DFT results

SiP2O7 (P63/m), -2% biaxial strain in the (0001) plane by HSE06@PBE => theoretical smallest direct gap 8.269 eV
cubic Rb2PdH6 (Fm-3m, #225), biaxially strained by -1% in the (001) plane by GW (G0W0@r2SCAN) => theoretical smallest direct gap 6.139 eV
rhombohedral ordered Sn0.125Si0.875C (R3m, #160), biaxially strained by +2% in the (0001) plane by LDA => theoretical smallest direct gap 2.525 eV
CsTaCl6 (R-3) by HSE06 => theoretical smallest direct gap 3.687 eV
monoclinic ordered LuSc1.5Ga0.5N3 (Pm, #6) by PBEsol (remark: doubtful: the gap is so narrow that the bands may be crossed or inverted) => theoretical smallest direct gap 0.089 eV
tetragonal CsLaGe2O6 (P4/mmm, #123) by r2SCAN+D3(BJ) => theoretical smallest direct gap 0.333 eV
rhombohedral ordered MgAl1.5Ga0.5O4 (R-3m, #166) by HSE06 => theoretical smallest direct gap 6.464 eV
BiOBr, 2D slab, cell parameters taken from BiOCl by PBEsol => theoretical smallest direct gap 3.109 eV
zincblende BN, shear strain of +3.6% between the [110] and [001] directions by HSE06 => theoretical smallest direct gap 9.936 eV, median energy of the optical transitions 14.38 eV, energy relative to the unstrained cell 11.35 meV/atom, shear stress 17.36 GPa; vs expt.: BN (hexagonal (h-BN), P63/mmc): smallest direct gap = 6.45 eV (film, doped, 300 K, photocurrent excitation spectroscopy)
tetragonal CsPbBr3, -3% [100] uniaxial strain, lateral dimensions fixed by HSE06 => theoretical smallest direct gap 2.422 eV, energy relative to the unstrained cell 3.057 meV/atom, uniaxial stress, positive in tension -0.764 GPa
rhombohedral ordered Ga0.6Al0.4P0.8As0.2 (R3m, #160), biaxially strained by +1.5% in the (0001) plane by TPSS => theoretical smallest direct gap 1.385 eV
Lu2C2N4O (C2/c), -1% biaxial strain in the (001) plane by HSE12 => theoretical smallest direct gap 5.545 eV
In3Ga4AlAs8 (Pm) by HSE06 => theoretical smallest direct gap 0.708 eV
tetragonal HgAl2O4 (P-42m, #111) by QSGW => theoretical smallest direct gap 4.836 eV
MgZrTe2 (P63/mmc) by r2SCAN => theoretical smallest direct gap 0.595 eV
tetragonal CuIn3As2S2 (P-4m2, #115) by HSE06 => theoretical smallest direct gap 0.666 eV
Sb4N6O (Pnnm) by HSE06 => theoretical smallest direct gap 2.474 eV
monoclinic Ga3Al3P2Sb4 (Cm, #8) by TASK => theoretical smallest direct gap 0.930 eV
cubic ordered RbCd0.5Zn0.5F3 (Fm-3m, #225) by MN12-SX => theoretical smallest direct gap 5.517 eV
monoclinic Cd2ZnWO6 (P21/c, #14) by optB88-vdW => theoretical smallest direct gap 2.497 eV
PNO2F6 (C2/m), at 2 GPa by GW (G0W0@r2SCAN) => theoretical smallest direct gap 9.729 eV
tetragonal CsAgCdSe2 (I-4m2, #119), cell parameters taken from CsAgCdTe2 by PBEsol => theoretical smallest direct gap 0.591 eV
RbBaRhF6 (F-43m) by WC => theoretical smallest direct gap 2.082 eV
rhombohedral ordered In0.75Ga0.25Se (R3m, #160), biaxially strained by +1% in the (0001) plane by GW (G0W0@r2SCAN) => theoretical smallest direct gap 1.150 eV
orthorhombic C6H9FO4 (P212121, #19) by evGW@r2SCAN => theoretical smallest direct gap 8.999 eV
C32H16O6 (P21/c), at 1 GPa by rVV10 => theoretical smallest direct gap 0.625 eV
matlockite-type BaFCl (P4/nmm) by PBEsol => theoretical smallest direct gap 5.229 eV
trigonal La2GeBr2 (P-3m1, #164), shear strain of +1.12% between the [1-100] and [11-20] directions by TPSSh => theoretical smallest direct gap 0.786 eV
changchengite (IrBiS), ε_[001] = -3.6%, uniaxial by HSE06 => theoretical smallest direct gap 1.710 eV, energy relative to the unstrained cell 21.77 meV/atom, uniaxial stress, positive in tension -10.11 GPa
monoclinic B2PAs (Cm, #8) by evGW0@r2SCAN => theoretical smallest direct gap 2.124 eV
wurtzite-stannite Cu2ZnSnS4, under an applied pressure of 12 GPa by M08-HX => theoretical smallest direct gap 4.596 eV, median energy of the optical transitions 10.03 eV
Mg2CuInS4 (I-42m) by HSE06 => theoretical smallest direct gap 2.493 eV, hole mass (harmonic mean over directions) 0.712 m_e